DFT results

Compound & Symmetry & System & expt. & Theory & Remark & Result \\
\hline
Ag₂CdGeSe₂Te₂ & C2 & -0.5% uniaxial strain along [010] & - & PET-MAD-S 1.6 (machine-learned potential) & without LO-TO splitting & highest Γ-point phonon frequency 246 cm⁻¹ \\
GeHgS₂ & P-3m1 & - & - & GGA-PBEsol & - & ΔEf -0.18 eV/atom \\
CdZn₇S₇Se & P3m1 & - & - & r²SCAN & - & theoretical minimum direct energy gap 1.309 eV \\
ScPt₂ & I4/mmm & - & - & PET-OMat-S (machine-learned potential) & - & average volume per atom 17.3 Å³/atom \\
Fr2K2OI2 & I4/mmm & - & - & optPBE-vdW & - & ΔEf -1.57 eV/atom \\
Y₂PdAg & P4/mmm & -1% biaxial strain in the (110) plane & - & DFT-LDA & doubtful & density of states N(E) averaged over approximately EF ± 0.2 eV 0.781 states/eV per atom; mean magnitude of the group velocity on the Fermi surface 4.630 10⁵ m/s \\
Cd2Mg2STeSe2 & Amm2 & - & - & GGA-PBEsol & - & average volume per atom 27.7 Å³/atom \\
NbTaB2 & Pmc21 & - & - & r²SCAN & - & density of states N(E) averaged over approximately EF ± 0.2 eV 0.197 states/eV per atom \\
TeSe₃O₁₂ & P2 & +4.5% shear strain between [001] and [010] & - & HSE & - & theoretical minimum direct energy gap 2.805 eV \\
GeBi2Te4 & R-3m & -0.5% uniaxial strain along [0001] & unstrained GeBi2Te4 (R-3m): volume = 29.61 Å³/atom (diffraction) & r²SCAN+rVV10 & - & average volume per atom 32.4 Å³/atom \\
BaCuAs₂ & R-3m & - & - & HSE & doubtful & mean magnitude of the group velocity on the Fermi surface 5.766 10⁵ m/s \\
TiIn₃ & I4/mmm & - & - & PET-MAD-S 1.6 (machine-learned potential) & - & frequency of the lowest Γ-point optical mode (negative values denote imaginary frequencies) 86.39 cm⁻¹ \\
Ca₂Sn₃O₈ & C2/m & - & - & r²SCAN & - & average volume per atom 13.9 Å³/atom \\
Ba2In2O5 & Ima2 & - & volume = 16.97 Å³/atom (diffraction) & MACE-MPA-0 (machine-learned potential) & - & average volume per atom 17.8 Å³/atom \\
PdIn & Pm-3m & +1% biaxial strain in the (111) plane & - & GGA-PBEsol & without LO-TO splitting & highest Γ-point phonon frequency 154 cm⁻¹ \\
InAl5As3Sb3 & P3m1 & -1% biaxial strain in the (11-20) plane & - & r²SCAN & - & strain energy 2.187 meV atom⁻¹; direction-averaged in-plane stress σip (positive for tension) -1.307 GPa \\
WRh₇ & Fm-3m & - & - & SCAN & - & average volume per atom 13.7 Å³/atom \\
PdAl & P2₁3 & - & - & vdW-DF-cx & - & average volume per atom 14.4 Å³/atom \\
PtSi₂ & Fm-3m & - & - & WC & doubtful & mean magnitude of the group velocity on the Fermi surface 6.768 10⁵ m/s \\
GaAlSb₂ & R3m & -1.2% biaxial strain in the (0001) plane & - & r²SCAN & - & a 4.305 Å; c-axis length 21.45 Å; ρ_calc 4.922 g/cm³; average nearest-neighbor distance ⟨dNN⟩ 2.647 Å; minimum first-shell distance around Ga 2.645 Å; longest Ga–neighbour distance in the first coordination sphere 2.656 Å \\
AlInSbBi & Pmm2 & - & - & vdW-DF2 & without LO-TO splitting & highest Γ-point phonon frequency 259 cm⁻¹ \\
Ag10InSn & C2/m & - & - & HSE & - & theoretical Eg 0.00 eV \\
Mn₃Co & Pm-3m & on the lattice of Mn3Ir & - & GAM & - & net spin moment 3.52 μB per atom \\
ZnGa2SnAs4 & I-42m & on the lattice of CdGa2SnAs4 & - & r²SCAN0 & - & theoretical minimum direct energy gap 1.352 eV \\
Ca₂Ge₄AsP₃ & Pm & +2.25% shear strain between [010] and [001] & - & r²SCAN+rVV10 & without LO-TO splitting & highest Γ-point phonon frequency 311 cm⁻¹ \\
PtHgS₂ & P3m1 & - & - & SCAN+rVV10 & - & ΔEf -0.41 eV/atom \\
V₆Mo₃Al₂Zn & Immm & - & - & vdW-DF-cx & doubtful: it includes the strain energy of another functional's geometry & energy of mixing ΔE_mix (reference states: V₂MoAl and V₂MoZn, both in space group Fm-3m) -2.194 meV atom⁻¹ \\
NbCdCl₄ & C2/m & - & - & r²SCAN+D3(BJ) & - & density of states N(E) averaged over approximately EF ± 0.2 eV 0.223 states/eV per atom \\
LaZr₃N₄ & Cmmm & - & - & MACE-MPA-0 (machine-learned potential) & - & K0 198 GPa \\
BaAl2O4 & Ama2 & - & - & r²SCAN+D4 & without LO-TO splitting & highest Γ-point phonon frequency 951 cm⁻¹ \\
TaN & P-62m & -1.6% biaxial strain in the (0001) plane & - & GGA-PBEsol & - & density of states N(E) averaged over approximately EF ± 0.2 eV 0.095 states/eV per atom; strain energy 13.06 meV atom⁻¹; direction-averaged in-plane stress σip (positive for tension) -11.86 GPa \\
Ba₂SrIn & P4mm & - & - & GGA-PBEsol & - & frequency of the lowest Γ-point optical mode (negative values denote imaginary frequencies) 39.18 cm⁻¹; phonon-induced electrical resistivity parallel to the basal plane at 300 K 66.41 μΩ cm; e-ph resistivity at 300 K (I ∥ c) 177.9 μΩ cm; e-ph coupling constant 0.582; electron mean free path λ (300 K) 3.284 nm \\